cesium thallium aluminum fluoride (Cs₂TlAlF₆) in Fm3̄m, No. 225, start: r²SCAN
functional: GW (G0W0@r²SCAN)
theoretical band gap Eg: 8.92 eV

lanthanum ruthenium iodide (La₆Ru₃I₂) in P3̄m1, No. 164
functional: r²SCAN+rVV10
theoretical band gap Eg: 0.00 eV

cesium magnesium silicide (CsMg₂Si₂) in I4/mmm, No. 139
functional: r²SCAN
theoretical band gap Eg: 0.00 eV

platinum bromide (PtBr₄) in Fdd2, No. 43
functional: HSE06+D3
theoretical band gap Eg: 0.41 eV

MoSeCl₃ in C2/m, No. 12
functional: r²SCAN+rVV10
theoretical band gap Eg: 1.14 eV

cesium chromium sulfide (CsCr₅S₈) in C2/m, No. 12
functional: PBE
theoretical band gap Eg: 0.70 eV

intermetallic Ra₃Ba₅Pb₄ in Pm, No. 6
functional: HSE06
theoretical band gap Eg: 0.24 eV

AlBO₃ in Pbcn, No. 60
functional: r²SCAN0
theoretical band gap Eg: 9.46 eV

Os2CrGe in Fm-3m
functional: r²SCAN
theoretical band gap Eg: 0.00 eV

cesium technetium bromide (CsTcBr₃) in Pm3̄m, No. 221
functional: HSE06
theoretical band gap Eg: 2.60 eV

manganese ruthenium germanide (Mn₆RuGe) in Fm3̄m, No. 225
functional: r²SCAN
theoretical band gap Eg: 0.00 eV

calcium fluoride (CaF₂) in P6₃/mmc, No. 194
functional: PBE
theoretical band gap Eg: 5.90 eV
measured: CaF2 (Fm-3m): band gap 12.0 eV (298 K)

claudetite (As2O3) in P21/c
functional: HSE06+D3
theoretical band gap Eg: 5.04 eV
measured: band gap 4.0 eV (monoclinic)

strontium iron ruthenium oxide (Sr₂FeRuO₆) in I4/m, No. 87
functional: r²SCAN+U
theoretical band gap Eg: 1.18 eV

Cd2P2Se6 in R-3
functional: DD-RSH-CAM with spin-orbit coupling
theoretical band gap Eg: 2.52 eV
measured: band gap 2.28 eV (rhombohedral)

Sn₂ClF₇ in P4̄m2, No. 115
functional: HSE06
theoretical band gap Eg: 3.73 eV

CuAl2PN4 in Pnma
functional: HSE06
theoretical band gap Eg: 3.65 eV

intermetallic K₂AuBi in Cmcm, No. 63
functional: HSE06
theoretical band gap Eg: 1.45 eV

cesium thallium gallium fluoride (Cs₂TlGaF₆) in P3̄m1, No. 164
functional: r²SCAN
theoretical band gap Eg: 4.88 eV

iron indium selenide (Fe₂InSe₂) in C2/m, No. 12
functional: r²SCAN
theoretical band gap Eg: 0.00 eV

BaCeF6 in Cmme
functional: r²SCAN+U
theoretical band gap Eg: 3.10 eV

InOF in P42/m
functional: HSE06
theoretical band gap Eg: 3.13 eV

rubidium lithium yttrium fluoride (Rb₂LiYF₆) in Fm3̄m, No. 225
functional: DD-RSH-CAM with spin-orbit coupling
theoretical band gap Eg: 13.39 eV

lanthanum lutetium oxide (La₂Lu₄O₉) in C2/m, No. 12
functional: r²SCAN
theoretical band gap Eg: 3.64 eV

gallium tantalum oxide (GaTaO₄) in Pnc2, No. 30
functional: r²SCANh
theoretical band gap Eg: 4.91 eV
measured: GaTaO4 (P2/c): band gap 4.61 eV (powder, diffuse reflectance)

RbB(OH)₄ in I4̄, No. 82
functional: DD-r²SCANH with spin-orbit coupling
theoretical band gap Eg: 10.11 eV

cubic CsGeBr3 in Pm-3m
functional: HSE06
theoretical band gap Eg: 0.86 eV

strontium magnesium hydride (SrMgH₄) in Cmc2₁, No. 36
functional: r²SCAN
theoretical band gap Eg: 3.21 eV

indium bromide (InBr) in P3̄m1, No. 164
functional: HSE06
theoretical band gap Eg: 0.69 eV
measured: InBr (Cmcm): band gap 2.13 eV (an indirect exciton gap, at 2 K, by wavelength-modulated absorption, on a single crystal)

intermetallic ScMgRhPb in F4̄3m, No. 216
functional: r²SCAN
theoretical band gap Eg: 0.00 eV

InSbSe3 in Pnma
functional: r²SCAN+rVV10
theoretical band gap Eg: 1.27 eV
measured: band gap 0.92 eV (optical measurement)

cubic vacancy-ordered double perovskite Rb₂SnI₆
functional: HSE06
theoretical band gap Eg: 0.69 eV